SrCuTeF in #129
functional: DFT (PBEsol)
remark: without LO-TO splitting
top optical phonon: 268 cm⁻¹

CdHfO3 in #148, on the lattice of CaHfO3
functional: hybrid DFT (HSE06)
calculated band gap: 4.43 eV

CdHg3STe3 in Amm2, +1.6% biaxial strain in the (001) plane, other dimensions held
functional: HISS
calculated smallest direct gap: 0.428 eV
energy relative to the unstrained cell: 5.354 meV/atom
mean in-plane stress, positive in tension: 1.618 GPa

LuScTe2BrCl in Pmm2, -1.5% biaxial strain in the (001) plane
functional: HSE06+D3
remark: without LO-TO splitting
top optical phonon: 286 cm⁻¹

HfSiO4 in #141, -3% biaxial strain in the (001) plane
functional: HSE06+BSE
binding energy of the lowest direct exciton: 0.907 eV
energy of the lowest bright exciton: 6.901 eV
refractive index at 589 nm with excitons: 2.024

MnCo2In3 in #65
functional: DFT (PBEsol)
calculated band gap: 0.00 eV

FeRh3AlGa in I4/mmm
functional: DFT (r2SCAN)
density: 9.559 g/cm³
mean distance to the nearest neighbour: 2.580 Å
lattice constant a: 4.226 Å
lattice constant c: 17.95 Å
mean distance from Al to its 8 nearest neighbours: 2.584 Å
mean distance from Ga to its 8 nearest neighbours: 2.584 Å

Na2BaSrAs2 in #115
functional: hybrid DFT (HSE06)
volume: 33.0 Å³ per atom

PbSi7C2Ge6 in #44
functional: DFT (r2SCAN)
lattice constant a: 7.381 Å
lattice constant b: 7.571 Å
lattice constant c: 10.83 Å
density: 4.738 g/cm³
mean distance to the nearest neighbour: 2.197 Å
shortest distance from Si to its first shell of neighbours: 1.978 Å

In2GaAlAs3P in #8, +1% biaxial strain in the (001) plane
functional: DFT (r2SCAN)
lowest optical phonon at the zone centre (negative if imaginary): 54.86 cm⁻¹

In3AlNP3 in #8
functional: PET-OMat-S (machine-learned potential)
energy of formation: -0.18 eV per atom

In4Se3S2 in C2/m
functional: BEEF-vdW
density of states within about 0.2 eV of the Fermi level: 0.275 states/eV per atom

Pb6CdSe7 in #139
functional: r2SCAN+rVV10
energy of formation: -0.66 eV per atom

WIr2Ga in #123
functional: DFT (r2SCAN)
resistivity times mean free path, ρλ (in the basal plane): 11.79 10⁻¹⁶ Ω m²
resistivity times mean free path, ρλ (along c): 11.20 10⁻¹⁶ Ω m²

RbGeO6I in #149
functional: PBE0
calculated band gap: 5.50 eV

Y4SiGe3O14 in Pm
functional: DFT (r2SCAN)
density: 4.627 g/cm³
mean distance to the nearest neighbour: 1.797 Å
lattice constant a: 5.207 Å
lattice constant b: 8.098 Å
lattice constant c: 7.478 Å
β of the conventional cell: 110.0 °

HfSnS3Se in #6, on the lattice of TiSnS3Se
functional: HSE06+D3(BJ)
calculated band gap: 0.42 eV

TlAlCl2F4 in #12
functional: DFT (r2SCAN)
volume: 16.1 Å³ per atom

Sc2NiAg in P4/mmm
functional: rSCAN
volume: 17.7 Å³ per atom

Rb2H2Te in #15, +0.8% biaxial strain in the (100) plane
functional: mBEEF
volume: 32.1 Å³ per atom

Ga2Al2TeS3Se2 in P1
functional: MACE-MPA-0 (machine-learned potential)
transverse speed of sound in a polycrystal: 2.262 km/s
elastic Debye temperature: 252.6 K

BaF2 in #189
functional: HSE06+BSE
refractive index at 589 nm with excitons: 1.668
measured: BaF2 (CaF2 structure, Fm-3m): refractive index = 1.474 (at 589 nm)

In4BP5 in R3m, on the lattice of Ga4BP5
functional: PET-OMAD-S (machine-learned potential)
remark: without LO-TO splitting
top optical phonon: 822 cm⁻¹

InPbI2Br in #8
functional: DFT (r2SCAN)
density: 5.208 g/cm³
mean distance to the nearest neighbour: 3.112 Å
lattice constant a: 15.07 Å
lattice constant b: 4.638 Å
lattice constant c: 12.40 Å
β of the conventional cell: 105.3 °

ScCu4In in #216
functional: DFT (PBEsol)
density of states within about 0.2 eV of the Fermi level: 0.111 states/eV per atom

Ta2Se in P4/nmm, +2% biaxial strain in the (001) plane
functional: DFT-LDA
calculated band gap: 0.00 eV
measured: unstrained Ta2Se (P4/nmm): band gap = 0 eV (a metal, no gap)

Cd2HgSTe2 in #44
functional: DFT (r2SCAN)
lowest optical phonon at the zone centre (negative if imaginary): 18.14 cm⁻¹
mean lattice thermal conductivity at 300 K: 0.869 W/(m K)
mean lattice thermal conductivity at 300 K with a single isotope of each element: 0.872 W/(m K)

AgInS2O8 in C2/m
functional: optB86b-vdW
calculated band gap: 2.54 eV

Mg5InZn in #123
functional: hybrid DFT (HSE06)
calculated band gap: 0.00 eV

MgLu2SiO6 in #87
functional: DFT (PBEsol)
static permittivity: 37.5

VRuAgAu in #47
functional: PET-OMat-S (machine-learned potential)
shear modulus (Hill average): 65.70 GPa
Young's modulus (Hill average): 173.2 GPa
Poisson's ratio (Hill average): 0.318
longitudinal speed of sound in a polycrystal: 4.502 km/s
transverse speed of sound in a polycrystal: 2.324 km/s
elastic Debye temperature: 310.1 K

Rb2HgGeSe4 in #121
functional: PET-OMAD-S (machine-learned potential)
lowest optical phonon at the zone centre (negative if imaginary): 36.44 cm⁻¹